First-principles data

[PW91] Pt6GaPb in P4/mmm: density of states within about 0.2 eV of the Fermi level = 0.506 states/eV per atom
[vdW-DF] LiBr (lithium bromide), sheet: ionization potential = 7.32 eV
[AM05] tetragonal Co3Pt2Cu3 in P4mm, No. 99: density of states within about 0.2 eV of the Fermi level = 0.876 states/eV per atom, spin polarisation near the Fermi level = -56.08 %, largest spin moment on one atom = 1.832 μB
[PBE0] orthorhombic GaAl5As6 in Pmm2, No. 25: computed smallest direct gap = 2.749 eV
[SCAN] orthorhombic Co2NiSi6 in Immm, No. 71 (remark: doubtful: it includes the strain energy of another functional's geometry): formation energy = -0.44 eV per atom
[DFT-PBEsol] Ni (nickel), opposite spins on successive (001) layers: largest spin moment on one atom = 0.000 μB, energy relative to the ferromagnetic start = 50.36 meV per Ni atom [measured: Ni (Fm-3m): ordered moment = 0.62 μB (for Ni, neutron scattering)]
[DFT-PBEsol] Hf3TiO8 in I-42m: lowest optical phonon at the zone centre (negative if imaginary) = 68.92 cm⁻¹, mean electronic relative permittivity = 5.469
[DFT-PBEsol] CeO in Fm-3m, -1.5% biaxial strain in the (111) plane, other dimensions held (remark: doubtful): density of states within about 0.2 eV of the Fermi level = 1.158 states/eV per atom